orthorhombic SnSiO4 in Cmmm, +0.5% biaxial strain in the (010) plane; DFT (PBEsol); calculated band gap 1.94 eV
PbGeSi2O8 in P3m1; DFT (PBEsol); calculated band gap 0.82 eV
orthorhombic BaSrHf2O6 in Imm2; MS2; calculated band gap 4.02 eV
BN, two-dimensional crystal, +1.2% uniaxial strain along a shortest lattice vector; DFT (PBE); calculated band gap 4.63 eV
monoclinic In2GaAlN4 in Pm, +3% biaxial strain in the (010) plane, other dimensions held; PBE0@PBE; calculated band gap 2.04 eV
cubic NaBr in Pm-3m; GW (G0W0 from PBEsol); calculated band gap 5.19 eV; vs observed: NaBr (Fm-3m): band gap 7.1 eV
tetragonal SnZnO2 in P4mm; hybrid DFT (HSE06); calculated band gap 1.79 eV
beta-V2H in C2/m, -1.5% biaxial strain in the (001) plane; AM05; calculated band gap 0.00 eV; vs observed: unstrained VH0.5 (alloy): band gap 0 eV (a metal, no gap)
NbP in I41md, +1.6% uniaxial strain along [110]; DFT (PBEsol); calculated band gap 0.00 eV; vs observed: unstrained NbP (non-centrosymmetric tetragonal, I41md): band gap 0 eV (metallic, no gap)
TiZrO4 in R-3m, at 10 GPa; DFT (PBEsol); calculated band gap 1.80 eV; vs observed: TiZrO4 (alloy, Pbcn) at ambient pressure: band gap 3.65 eV (diffuse reflectance at room temperature)
HfZr2TiSi8 in Amm2; WC; calculated band gap 0.00 eV
B3 ZnO; GW (G0W0 from PBE); calculated band gap 1.88 eV; vs observed: band gap 3.27 eV (zinc blende)